DFT results

We ran PBEsol on Al3As2Sb in P3m1 and found that its V/N is 25 Å³/atom. We ran MACE-MPA-0+D3(BJ) (machine-learned potential) on WMoSSe₃ in P3m1, no. 156 (+0.8% [11-20] uniaxial strain) and found that its V/N is 20 Å³/atom. We ran MACE-MPA-0 (machine-learned potential) on La2MoAl8 in P4/mmm and found that its V/N is 21 Å³/atom. We ran PBE+U on Eu₄Al₂Si₃ in P6₃/mmc, no. 194 and found that its V/N is 26 Å³/atom. We ran PBEsol on PbSnO₂Te in I4mm, no. 107 and found that its V/N is 19 Å³/atom. When sodium niobate (NaNbO₃) in R3c, no. 161 is calculated with BLYP, the V/N is 13 Å³/atom. Measurements on it find a volume of 11.93 Å³/atom (84 K, diffraction). When W3MoS2Se6 in P3m1 is calculated with PBE+D3(BJ), the V/N is 19 Å³/atom. When KFeSSe in Cc (+2.4% biaxial strain in the (001) plane) is calculated with MACE-MPA-0 (machine-learned potential) (remark: not the ground state), the V/N is 26 Å³/atom. When Si₄Ge₂CSn in P3m1, no. 156 (P3m1 ordered phase, 31% dissimilar pairs) is calculated with GFN1-xTB (tight binding), the V/N is 20 Å³/atom. We ran r2SCAN on BaMgTe₂O₇ in Ama2, no. 40 (-1.5% [100] uniaxial strain) and found that its V/N is 14 Å³/atom. Experiment gives unstrained BaMgTe2O7 (Ama2) a volume of 14.04 Å³/atom (296 K, diffraction). We ran MEAM (force field) on MnFeCo₂ in Imm2, no. 44 (+1.2% equibiaxial strain in (001)) and found that its V/N is 12 Å³/atom. When Pb3Cl5Br in Cmc21 (at 4.5 GPa) is calculated with PBEsol, the V/N is 24 Å³/atom. When W3Mo in R-3m is calculated with EAM (force field), the V/N is 16 Å³/atom. We ran PBEsol+U on ScZnInO₄ in R3m, no. 160 and found that its V/N is 12 Å³/atom. We ran PBE+D3(BJ) on ZnO in F-43m (-0.8% uniaxial strain along [111]) and found that its V/N is 12 Å³/atom. In the lab, unstrained ZnO (P63mc) shows a volume of 11.90 Å³/atom (293 K, diffraction). We ran PBE on Sc2GaAlO6 in R3 and found that its V/N is 11 Å³/atom. We ran MACE-MPA-0 (machine-learned potential) on PrAu2Cd in Fm-3m (+0.75% biaxial strain in the (001) plane) (remark: not the ground state) and found that its V/N is 23 Å³/atom. We ran LDA on rhodium (Rh) and found that its V/N is 13 Å³/atom. When it is measured, the volume is 13.75 Å³/atom (diffraction). When CoAs6Te2 in P-62m is calculated with PBE, the V/N is 22 Å³/atom. When Sr₂TiRuO₆ in I4/m, no. 87 is calculated with PBE, the V/N is 12 Å³/atom. We ran PET-OMAD-S (machine-learned potential) on TaNbV₂O₁₀ in Pm, no. 6 and found that its V/N is 13 Å³/atom. When CdZnSn₄O₁₀ in Amm2, no. 38 is calculated with r2SCAN, the V/N is 14 Å³/atom. We ran vdW-DF-cx on Sr3O2Se in I4/mmm and found that its V/N is 22 Å³/atom. When V₂CrB₂ in P4/mbm, no. 127 is calculated with PBE, the V/N is 10 Å³/atom.